Simulation summary

Compound, Space group, observed, Functional, Volume [Å³ per atom]
Cu, "Fm-3m, cubic", volume = 11.81 Å³/atom (diffraction), r²SCAN, 11.4